Compound	Space group	Theory	Result	observed
B-tantalum(V) oxide	-	HSE06	calculated lowest direct bandgap 4.94 eV; calculated Eg^SOC 4.70 eV; calculated SOC-corrected minimum direct gap 4.92 eV	Ta2O5 (Amm2): band gap 4.0 eV (powder, diffuse reflectance)
LiAgNiF4	Imma	r2SCAN+U	electron band mass 0.63 m_e	-
Rb3(O2)F5	Cc	HSE06	size of the largest magnetic moment inside any oxygen atomic sphere 0.56 μ_B; size of the largest magnetic moment inside any fluorine atomic sphere 0.49 μ_B	-
La4Ge2Te	I-42d	r²SCAN	5d-projected local density of states at the Fermi level per eV per lanthanum atom 1.17; 4f-projected local density of states at the Fermi level per eV per lanthanum atom 0.11; 4s-projected local density of states at the Fermi level per eV per germanium atom 0.009; 4p-projected local density of states at the Fermi level per eV per germanium atom 0.17; 5s-projected local density of states at the Fermi level per eV per tellurium atom 0.009; 5p-projected local density of states at the Fermi level per eV per tellurium atom 0.082	-
Sc5Rh4Sn	P4/mmm	r²SCAN	3d-projected local density of states at the Fermi level per eV per scandium atom 0.29; 4d-projected local density of states at the Fermi level per eV per rhodium atom 0.16; 5s-projected local density of states at the Fermi level per eV per tin atom 0.042; 5p-projected local density of states at the Fermi level per eV per tin atom 0.20	-
Ba4AgBi8	Pmm2	r2SCAN+rVV10	mean Bader basin volume V_Bader of Ba 28.9 Å³; mean Bader basin volume V_Bader of Ag 23.6 Å³; mean Bader basin volume V_Bader of Bi 39.9 Å³	-
KInSe2	C2/c	r2SCAN+rVV10	formation enthalpy -1.1 eV per atom	-
Zr3Rh2PtAl3	P-62m	r²SCAN	real part of the relative permittivity at 633 nm 1.3; Im(ε) at 633 nm 30	-